{"formula": "Bi2CN2O2", "sg": "P-3m1, No. 164", "case": "+2.4% isotropic strain within the (10-10) plane", "xc": "DD-PBE0", "calculated smallest direct gap [eV]": 3.196}
{"formula": "AgInS2 (silver indium disulfide)", "sg": "R-3m, No. 166", "xc": "HSE06", "calculated smallest direct gap [eV]": 1.035, "observed": "AgInS2 (chalcopyrite, I-42d): band gap = 1.9 eV (298 K, low-temperature form)"}
{"formula": "GeO2SiSr6", "sg": "P4/mmm, No. 123", "xc": "HSE06", "calculated smallest direct gap [eV]": 0.258, "shear modulus (Hill average) [GPa]": 41.69, "Young's modulus (Hill average) [GPa]": 98.23, "elastic constant C11 [GPa]": 107.9, "elastic constant C12 [GPa]": 22.34, "elastic constant C13 [GPa]": 22.34}
{"formula": "Al7P6Sb", "sg": "Cm", "xc": "HSE06", "calculated smallest direct gap [eV]": 1.212}
{"formula": "CdPbSSe", "sg": "R3m, No. 160", "xc": "PBE0", "calculated smallest direct gap [eV]": 2.648}
{"formula": "C6HI2N3O6", "sg": "C2, No. 5", "case": "pressurized to 1.5 GPa", "xc": "r²SCAN+D3(BJ)", "calculated smallest direct gap [eV]": 2.025}
{"formula": "Sc4Se3Te3", "sg": "R-3m, No. 166", "case": "+1.5% isotropic strain within the (0001) plane", "xc": "rev-vdW-DF2", "calculated smallest direct gap [eV]": 0.969}
{"formula": "MgTa2S4", "sg": "Imm2", "case": "at 4 GPa", "xc": "PBEsol", "remark": "doubtful: the gap is so narrow that the bands may be crossed or inverted", "calculated smallest direct gap [eV]": 0.396}
{"formula": "cubic boron monoarsenide", "sg": "F-43m, No. 216", "xc": "r²SCAN", "calculated smallest direct gap [eV]": 3.439, "observed": "smallest direct gap = 4.12 eV (zinc blende, 300 K, spectroscopic ellipsometry)"}
{"formula": "beta-iron disilicide", "case": "pressurized to 6 GPa", "xc": "HSE06", "calculated smallest direct gap [eV]": 1.845, "hole mass (harmonic mean over directions) [m_e]": 0.270, "observed": "FeSi2 (Cmce) at ambient pressure: hole mass = 0.9 m_e (multi-band fit to Udono's measured conductivity); FeSi2 (β, Cmce) at ambient pressure: smallest direct gap = 0.85 eV"}
{"formula": "K2LaO4Y", "sg": "P2/m, No. 10", "xc": "optB88-vdW", "calculated smallest direct gap [eV]": 3.587}
{"formula": "C8H6N2O2Se4", "sg": "P-1, No. 2", "case": "-0.8% isotropic strain within the (100) plane", "xc": "N12-SX", "calculated smallest direct gap [eV]": 1.351}
{"formula": "C5H6O2", "sg": "P2_1/c, No. 14", "case": "pressurized to 3 GPa", "xc": "rVV10", "calculated smallest direct gap [eV]": 2.519}
{"formula": "CaCd2P2", "sg": "P-3m1, No. 164", "case": "-1% isotropic strain within the (0001) plane", "xc": "PBE0@PBE", "calculated smallest direct gap [eV]": 2.355, "observed": "unstrained CaCd2P2 (P-3m1): band gap = 1.58 eV (powder, photoluminescence)"}
{"formula": "MgScNO", "sg": "Pbcm", "case": "at 4.5 GPa", "xc": "HSE06", "calculated smallest direct gap [eV]": 2.757}
{"formula": "Pt2SSe3", "case": "free-standing 2D crystal, using the Ge2SSe3 cell parameters", "xc": "PBEsol", "calculated smallest direct gap [eV]": 1.362}
{"formula": "O6ThTiZr", "sg": "Cm, No. 8", "case": "under uniaxial strain of -0.8% in the [100] direction", "xc": "HSE06", "calculated smallest direct gap [eV]": 5.117, "hole mass (harmonic mean over directions) [m_e]": 1.492, "energy relative to the unstrained cell [meV/atom]": 0.434, "uniaxial stress, positive in tension [GPa]": -1.288}
{"formula": "C22H18O2", "sg": "P-1, No. 2", "case": "pressurized to 3 GPa", "xc": "LDA", "calculated smallest direct gap [eV]": 1.813}
{"formula": "C2N2Te2", "sg": "P212121", "xc": "MN12-SX", "calculated smallest direct gap [eV]": 2.990}
{"formula": "InTe (indium(II) telluride)", "sg": "C2/m, No. 12", "xc": "rev-vdW-DF2", "calculated smallest direct gap [eV]": 0.464, "observed": "InTe (I4/mcm): band gap = 0.22 eV (polycrystal, optical absorption)"}
{"formula": "Rn", "sg": "Fm-3m", "xc": "HSE06+D3", "calculated smallest direct gap [eV]": 6.070, "hole mass (harmonic mean over directions) [m_e]": 1.544}
{"formula": "bromoform (CHBr3)", "sg": "P6_3, No. 173", "case": "pressurized to 8 GPa", "xc": "rVV10", "calculated smallest direct gap [eV]": 2.930}
{"formula": "GaAlPAs", "sg": "Pmm2", "case": "-3% biaxial strain in the (001) plane, other dimensions held", "xc": "GW (G0W0@r²SCAN)", "calculated smallest direct gap [eV]": 2.217}
{"formula": "Ge3NiPt2Zr3", "sg": "P3m1, No. 156", "case": "-1% isotropic strain within the (11-20) plane", "xc": "r²SCAN", "calculated smallest direct gap [eV]": 1.466}